## tetragonal yttrium niobate (space group I4$_{1}$/a, #88)
TPSS results
theoretical band gap: 4.06 eV
measured: YNbO4 (C2/c): optical gap = 4.3 eV (luminescence excitation spectrum)

## monoclinic Ga$_{2}$SeTe$_{2}$ (space group Cc, #9), -1.5% (010) biaxial strain, out-of-plane dimension fixed
evGW0@r2SCAN results
theoretical band gap: 2.18 eV
measured: unstrained Ga2SeTe2 (defect zincblende, vacancies without long-range order, F-43m): band gap = 1.27 eV (optical transmission and reflectance)

## ScAl5N6 (space group P3m1)
r2SCAN meta-GGA results
theoretical band gap: 3.43 eV

## hexagonal VW$_{5}$N$_{6}$ (space group P$\bar{6}$m2, #187)
optB86b-vdW results
theoretical band gap: 0.00 eV

## InBr2I (space group P63/mmc)
MS2 results
theoretical band gap: 1.35 eV

## BaTiF6 (space group R-3m), -1.2% uniaxial strain along [11-20]
evGW@r2SCAN results
theoretical band gap: 10.77 eV

## rhombohedral Hg$_{3}$BeTeS$_{3}$ (space group R3m, #160), -2.4% uniaxial deformation along [1$\bar{1}$00]
DD-r2SCANH results
theoretical band gap: 1.25 eV

## tetragonal B$_{5}$N$_{2}$P$_{2}$As (space group I$\bar{4}$m2, #119), pressurized to 2.5 GPa
BLYP results
theoretical band gap: 0.64 eV

## MgZn3S2Se2 (space group R-3m), on the lattice of MgCd3S2Se2
HISS results
theoretical band gap: 0.69 eV

## Ti4MoV3C4 (space group R3m)
HSE06 hybrid DFT results
theoretical band gap: 0.00 eV

## RhGa2In (space group I-4m2)
HISS results
theoretical band gap: 0.00 eV

## γ-Sr$_{2}$GeSe$_{4}$, (001) in-plane biaxial strain of -0.75%
r2SCANh results
theoretical band gap: 2.71 eV
measured: unstrained Sr2GeSe4 (Ama2): band gap = 2.0 eV (optical)

## indium(III) antimonide (InSb), -1% uniaxial deformation along [110]
HSE06 hybrid DFT results
remark: doubtful: the k-mesh, or the interpolation on it, may be too coarse
theoretical band gap: 0.32 eV
measured: unstrained InSb (sphalerite, F-43m): band gap = 0.17 eV (300 K, direct)

## MgCd2HgTe4 (space group P3m1)
r2SCAN-L results
theoretical band gap: 0.66 eV

## full-Heusler Co$_{2}$FeGe
DFT-LDA results
theoretical band gap: 0.00 eV

## cubic ZnMg$_{3}$Te$_{4}$ (space group P$\bar{4}$3m, #215)
HLE16 results
theoretical band gap: 2.83 eV